Simulation summary

- Ca6HfO8 (space group Fm-3m): r2SCAN B<sub>0</sub> 109 GPa
- ScVO4 (space group P2/c): r²SCAN+rVV10 total magnetic moment per atom 0.00 μ_B/atom
- monoclinic Na<sub>2</sub>VSi<sub>2</sub>O<sub>7</sub> (space group C2/c, No. 15): r²SCAN+U (remark: the magnetic order is undecided) total magnetic moment per atom 0.08 μ_B/atom
- Rb4Fe16GeTe19 (space group C2), (20-1) surface: r2SCAN surface energy σ 0.35 J/m²
- monoclinic Be<sub>2</sub>GaAlSbAsTe<sub>2</sub> (space group P2<sub>1</sub>, No. 4): r²SCAN+rVV10 total magnetic moment per atom 0.00 μ_B/atom
- Li3Sn (space group Fm-3m), (210) surface: r2SCAN workfunction 3.40 eV
- Zn2Mo3O8 (space group P63mc): HSE06 mean atomic volume 10.9 Å^3/atom [expt.: volume 11.06 Å³/atom (293 K, diffraction)]
- tetragonal NiIrSi<sub>4</sub> (space group P4/mmm, No. 123): r2SCAN density 7.11 g/cc, E<sub>compound</sub> − E<sub>competing</sub> phases 298 meV/atom, cohesive energy (E<sub>coh</sub>) 5.25 eV atom⁻¹, D(E<sub>F</sub>) 0.19 per eV per atom